* MgGa2PbN4 (magnesium gallium lead nitride) in #121: LC-ωPBE calculated lowest direct bandgap 6.522 eV
* AlN in P63/mmc: HSE06 calculated lowest direct bandgap 6.707 eV [lab value: AlN (F-43m): smallest direct gap = 5.93 eV (film, spectroscopic ellipsometry)]